Computed values

Ba3PtO4 [Pmm2] was studied in HSEsol, where its volume equals 17.9 Å3/atom. SrCu2Al [R-3m] was studied in DFT (r2SCAN), where its volume equals 21.1 Å3/atom. RbB4CN3 [Cmcm] was studied in DFT (r2SCAN), where its volume equals 14.3 Å3/atom. Within r2SCAN+rVV10, Ba4As2Te [Pnma] is found to have a volume of 39.9 Å3/atom. tetragonal Pt3Al [P4/mbm] was studied in DFT (r2SCAN), where its volume equals 14.8 Å3/atom. Bi2Mg3O6(OH)4 [Cm] was studied in r2SCAN+rVV10, where its volume equals 10.8 Å3/atom. Within DFT (r2SCAN), 9R-BaRuO3 is found to have a volume of 13.8 Å3/atom. When BaRuO3 (R-3m) is measured, the volume is 13.78 Å³/atom (diffraction). As15NF80 [P-6m2] was studied in rev-vdW-DF2, where its volume equals 15.0 Å3/atom. MoTcO6 [Fm-3m] was studied in DFT (r2SCAN), where its volume equals 13.3 Å3/atom. Within DFT (r2SCAN), CaCu3Al2Ta2O12 [Pn-3] is found to have a volume of 10.0 Å3/atom. BaPa3N3Te [P4/nmm] (treated as non-magnetic) was studied in DFT (r2SCAN), where its volume equals 22.9 Å3/atom. Na3CdOF3 [P4/mmm] was studied in r2SCAN+rVV10, where its volume equals 12.2 Å3/atom. OsPPo [P21/c] was studied in DFT (r2SCAN), where its volume equals 20.1 Å3/atom. Within r2SCAN+rVV10, La32BTe23 [I-4] is found to have a volume of 31.2 Å3/atom. HgIr2S5 [C2/m] was studied in DFT (r2SCAN), where its volume equals 20.7 Å3/atom. Within DFT (r2SCAN), KB4CN3 [Cmcm] is found to have a volume of 13.5 Å3/atom.